Calculations on Ni$_2$GeSi [No. 31] (under uniaxial strain of -0.75% in the [001] direction) with PET-MAD-S 1.6 (machine-learned potential) yield an energy relative to the unstrained cell of 0.236 meV/atom and a uniaxial stress, positive in tension of -0.818 GPa.
Calculations on MoWV$_2$S$_8$ [No. 187] (under uniaxial strain of -1% in the [1$\bar{1}$00] direction) with PBE+D3(BJ) yield a lattice constant a of 3.124 Å, a lattice constant c of 23.70 Å, a density of 5.257 g/cm³, a mean distance to the nearest neighbour of 2.363 Å, a shortest distance from S to its first shell of neighbours of 2.333 Å and a longest distance from S to its first shell of neighbours of 2.405 Å.
With revTPSS, we obtain for iron platinum [No. 221] (remark: not the ground state) a net moment of 1.72 μB/atom. In the lab, FePt (L1_0, P4/mmm) shows a saturation moment per atom of 1.7 μB (approximate value, magnetometry).
Calculations on GaCuI$_4$ [No. 10] with PBE+D3(BJ) yield a volume of 30.4 Å³/atom. Measurements on GaCuI4 (I-4) find a volume of 35.91 Å³/atom (diffraction).
With PET-OMat-S+D3(BJ) (machine-learned potential), we obtain for stannic selenide [No. 136] a lowest optical phonon at the zone centre (negative if imaginary) of -64.83 cm⁻¹.
With DFT-HSE06, we obtain for a sheet of MoTe2 (+1.5% biaxial strain in its plane) an electron affinity of 3.87 eV.
With DFT-PBE, we obtain for a free-standing 2D crystal of HfSTe a work function of 4.65 eV.
With DFT-r2SCAN, we obtain for InN [F-43m] (+1% biaxial strain in the (111) plane) an energy relative to the unstrained cell of 2.506 meV/atom and a mean in-plane stress, positive in tension of 2.726 GPa.